First-principles data

* sodium beryllium zinc phosphide Na₂Be₅Zn₃P₆ [Cm]: DFT-PBEsol volume per atom 15.7 Å3/atom
* strontium copper iron fluoride SrCuFe₂F₈ [Cmmm]: PET-OMat-S (machine-learned potential) (remark: doubtful: it relaxed to a cell whose proportions differ from the given one's by over 8%) volume per atom 14.3 Å3/atom
* Cs₂Rb₂HgBi₂ intermetallic [R-3m]: hybrid DFT (HSE06) volume per atom 56.1 Å3/atom
* Co₃SiGe [Cm]: DFT (r2SCAN) volume per atom 11.9 Å3/atom
* Cu₃Al intermetallic [C2/m]: DFT (r2SCAN) volume per atom 12.1 Å3/atom
* potassium indium bromide KInBr₃ [R3]: HISS+SOC volume per atom 36.9 Å3/atom
* WCoPt2 [I4/mmm]: DFT (r2SCAN) volume per atom 14.2 Å3/atom
* orthorhombic TlO₄Cl [Pnma]: hybrid DFT (HSE06) volume per atom 18.0 Å3/atom; vs experiment: volume = 17.02 Å³/atom (diffraction)
* orthorhombic CsO₄I [Pnma]: PET-OMat-S (machine-learned potential) volume per atom 23.1 Å3/atom; vs experiment: volume = 21.20 Å³/atom (diffraction)
* lead indium gallium oxide Pb₂In₃GaO₈ [R-3m]: DFT (r2SCAN) volume per atom 14.5 Å3/atom
* Zr2TiO6 [P42/mnm]: DFT (r2SCAN) volume per atom 12.0 Å3/atom
* magnesium nickel silicide MgNiSi [Pnma]: r2SCAN+rVV10 volume per atom 14.0 Å3/atom
* ZrSSe [Pmn2₁]: r2SCAN+D3(BJ) volume per atom 24.6 Å3/atom
* HfPt₆Ga intermetallic [P4/mmm]: r2SCAN+SOC volume per atom 15.5 Å3/atom
* L21 NdCu₂In: PET-OMat-S (machine-learned potential) volume per atom 19.3 Å3/atom; vs experiment: volume = 19.10 Å³/atom (diffraction)
* Ti₅ZnGa₂ intermetallic [I4/mmm]: DFT (r2SCAN) volume per atom 15.8 Å3/atom
* Heusler TiRu2Sn [Fm-3m]: DFT (r2SCAN) volume per atom 15.3 Å3/atom
* TiPtS2Te2 [P1]: rev-vdW-DF2 (remark: doubtful: it relaxed to a cell whose proportions differ from the given one's by over 8%) volume per atom 22.3 Å3/atom
* Ti₆SnPb intermetallic [F4₁32]: DFT-PBEsol volume per atom 17.6 Å3/atom
* alpha-cristobalite germania [P4₁2₁2]: hybrid DFT (HSE06) volume per atom 15.6 Å3/atom; vs experiment: GeO2 (P42/mnm): volume = 9.22 Å³/atom (diffraction)
* Li3AgGa2Al3 [P-62m]: BEEF-vdW volume per atom 16.4 Å3/atom
* Bi₃SbS₂Se₄ [Pm]: r2SCAN+D3(BJ)+SOC volume per atom 27.6 Å3/atom
* MoOI₂Cl₂ [P1]: rev-vdW-DF2 volume per atom 26.3 Å3/atom
* ordered In₀.₈Ga₀.₂As [I-4m2]: MACE-MPA-0 (machine-learned potential) volume per atom 28.5 Å3/atom
* PdPtCu2 [P4/mmm]: PET-OMAD-S (machine-learned potential) volume per atom 13.1 Å3/atom
* IrCo₂AgAl₄ intermetallic [R-3m]: DFT (r2SCAN) volume per atom 13.0 Å3/atom
* TiPtNiZn intermetallic [I-4m2]: DFT (r2SCAN) volume per atom 13.5 Å3/atom
* ordered Cd₀.₅Zn₀.₅O [P1]: DFT (r2SCAN) volume per atom 14.0 Å3/atom
* Li₃SmBi₂ intermetallic [P-3m1]: DFT-PBEsol volume per atom 23.1 Å3/atom; vs experiment: volume = 22.88 Å³/atom (200 K, diffraction)
* rubidium antimonide RbSb [P2₁2₁2₁]: r2SCAN+rVV10 volume per atom 41.9 Å3/atom; vs experiment: volume = 42.17 Å³/atom (diffraction)
* SnPtS₃Se [Cm]: r2SCAN+D3(BJ) volume per atom 21.9 Å3/atom
* CeRuSn [C2/m]: PET-OMat-S (machine-learned potential) volume per atom 23.0 Å3/atom